Computed values

[BEEF-vdW] In4BAs3Sb2 (R3m): enthalpy of formation = 0.06 eV atom⁻¹
[r2SCAN] SrPtTeO6 (P312): enthalpy of formation = -1.62 eV atom⁻¹
[MS-PBEl] HfZr7C4O (R3m): enthalpy of formation = -1.09 eV atom⁻¹
[HSE06] Cu2CoAl3 (P4/mmm) (remark: doubtful: it includes the strain energy of another functional's geometry): enthalpy of formation = -0.36 eV atom⁻¹
[LDA] RbClF (I4/mmm) (remark: doubtful: it includes the strain energy of another functional's geometry): enthalpy of formation = -2.03 eV atom⁻¹
[SevenNet-0+D3(BJ) (machine-learned potential)] MgHg2Zn2Te5 (Imm2): enthalpy of formation = -0.35 eV atom⁻¹
[PBEsol] In2Al3AsP4 (R3m): enthalpy of formation = -0.38 eV atom⁻¹
[HSE06+D3(BJ)] CH4As2Te (P21/c): enthalpy of formation = 0.58 eV atom⁻¹
[optB88-vdW] TlHgBr3 (Pm-3m): enthalpy of formation = -0.95 eV atom⁻¹
[r2SCAN] CrV2ZnN (P4/mmm) (remark: doubtful): enthalpy of formation = -0.47 eV atom⁻¹
[RPA@PBEsol] L10 FePt (P4/mmm) (remark: doubtful: it includes the strain energy of another functional's geometry): enthalpy of formation = -0.33 eV atom⁻¹ [observed: formation enthalpy = -45.9 kJ/mol, or -0.238 eV per atom (give or take 0.02)]
[r2SCAN] Cu6InSn (P-6m2): enthalpy of formation = 0.00 eV atom⁻¹
[LDA] K2MgPbI6 (Fm-3m) (remark: doubtful: it includes the strain energy of another functional's geometry): enthalpy of formation = -1.36 eV atom⁻¹
[r2SCAN] BiAs2InSe2Te4 (Pm) (remark: doubtful: it includes the strain energy of another functional's geometry): enthalpy of formation = -0.15 eV atom⁻¹
[r2SCAN] CdLi4As2 (R-3m): enthalpy of formation = -0.67 eV atom⁻¹
[r2SCAN+rVV10] W2ReS4Se2 (Cm) (remark: doubtful: it includes the strain energy of another functional's geometry): enthalpy of formation = -0.66 eV atom⁻¹